First-principles data

| compound | symmetry | system | method | remark | result | experiment |
|---|---|---|---|---|---|---|
| NbMo3Se7Te | P3m1 | - | optB88-vdW | - | density of states within about 0.4 eV of the Fermi level 0.267 states/eV per atom | - |
| AgMnSnSe₄ | Imma, orthorhombic | - | PBEsol | - | formation energy -0.33 eV per atom | - |
| TaPt₄Al₅ | P4/mmm, tetragonal | - | PET-OMat-S (machine-learned potential) | - | elastic constant C44 79.15 GPa; Poisson's ratio (Hill average) 0.403 | - |
| Y₃Ag₂Al₇ | R3̄m, rhombohedral | - | HSE06 | - | density of states within about 0.4 eV of the Fermi level 0.293 states/eV per atom | - |
| BeZnSn₂As₄ | I4̄, tetragonal | - | PET-MAD-S 1.6 (machine-learned potential) | - | elastic constant C44 49.03 GPa; Poisson's ratio (Hill average) 0.243; longitudinal speed of sound in a polycrystal 4.549 km/s; transverse speed of sound in a polycrystal 2.649 km/s; elastic Debye temperature 304.3 K | - |
| Al₄NP₂As | Pmm2, orthorhombic | - | PBEsol | without LO-TO splitting | highest zone-center phonon 514 cm⁻¹ | - |
| ZrTa₄Mo | Amm2, orthorhombic | under biaxial strain of -3% in the (010) plane | r2SCAN | - | volume 17.9 Å³ per atom | - |
| BaSnF6 | Fm-3m | -1.6% biaxial strain in the (111) plane | LDA | doubtful | hole mass (harmonic mean over directions) 9.041 m_e | - |
| CoFe | C2/m, monoclinic | - | MEAM (force field) | - | volume 11.5 Å³ per atom | CoFe (Pm-3m): volume 11.66 Å³/atom (diffraction) |
| Ba₂Co₃P₃ | Immm, orthorhombic | - | MACE-MPA-0 (machine-learned potential) | - | volume 20.2 Å³ per atom | - |
| Bi₈Te₃ | R3̄m, rhombohedral | (0001) plane strained biaxially by -1.5%, remaining dimensions unchanged | mBEEF | - | energy relative to the unstrained cell 5.015 meV/atom; mean in-plane stress, positive in tension -1.553 GPa | - |
| Cs₂CaPb₂Te₄ | C2/m, monoclinic | - | r2SCAN | - | electron effective mass 0.32 electron masses | - |